Simulation summary

formula & symmetry & system & functional & remark & result & experiment \\
\hline
cubic Mg$_2$Ge & - & - & GW (G0W0 from PBE) & - & calculated smallest direct gap 1.798 eV & smallest direct gap = 1.6 eV (fluorite, Γ15 to Γ1 transition, from optical spectra) \\
PbHgTe$_2$ & C2 & - & DFT (PBEsol) & - & volume 30.1 Å³ per atom & - \\
C$_{10}$H$_{10}$F$_6$IN$_2$P & C2/m & -1.5% (100) biaxial strain, out-of-plane dimension fixed & rVV10 & - & energy relative to the unstrained cell 0.430 meV/atom; mean in-plane stress, positive in tension -0.389 GPa & - \\
KCdBiBr$_6$ & P312 & - & TM & - & mean electron mass 0.84 electron masses & - \\
ordered ScCo$_2$Sn$_{0.5}$Ge$_{0.5}$ & P4/nmm & - & r²SCAN+rVV10 & - & net moment 0.26 μB per atom & - \\
CsZnCoH₆ & P312 & at 3 gigapascals & hybrid DFT (HSE06) & - & lattice constant a 4.414 Å; lattice constant c 6.147 Å; density 4.214 g/cm³; mean distance to the nearest neighbour 1.693 Å; mean distance from the Zn site to its 6 nearest neighbours 1.839 Å & - \\
monoclinic tetrathiafulvalene (C$_6$H$_4$S$_4$) & - & external pressure of 1.5 GPa & PET-MAD-S 1.6+D3(BJ) (machine-learned potential) & - & volume 12.1 Å³ per atom & C6H4S4 (P21/c) at ambient pressure: volume = 13.85 Å³/atom (98 K, diffraction) \\
Pt$_7$Pd & Fm-3m & external pressure of 3 GPa & optB86b-vdW & - & calculated band gap 0.00 eV & - \\
C$_{14}$H$_{12}$O$_8$S$_4$ & P-1 & (001) plane strained biaxially by +2% & PET-OMat-S+D3(BJ) (machine-learned potential) & - & volume 11.5 Å³ per atom & unstrained C14H12O8S4 (P-1): volume = 11.43 Å³/atom (100 K, diffraction) \\
BaSrRhPb & R3m & - & r²SCAN-L & - & calculated band gap 0.00 eV & - \\
Ti$_5$Ru$_3$Ga$_2$ & P3m1 & - & rev-vdW-DF2 & doubtful: it includes the strain energy of another functional's geometry & energy of formation -0.22 eV per atom & - \\
MgPb$_3$Sn$_2$S$_6$ & P3m1 & - & hybrid DFT (HSE06) & - & volume 24.3 Å³ per atom & - \\
SnTeS$_4$ & P2/m & - & HSE06+D3 & - & mean electron mass 0.45 electron masses & - \\
Eu$_2$HgSeTe$_2$ & I4/mmm & - & optB88-vdW+U & - & density of states within about 0.2 eV of the Fermi level 0.444 states/eV per atom; spin polarisation near the Fermi level 56.11 %; largest spin moment on one atom 6.680 μB & - \\
V$_{10}$Ru & C2/m & (001) plane strained biaxially by +1% & DFT (r2SCAN) & - & calculated band gap 0.00 eV & - \\
NiGeO$_3$ & R32 & R32 ordering, 75% unlike pairs & N12 & - & net moment 0.40 μB per atom & - \\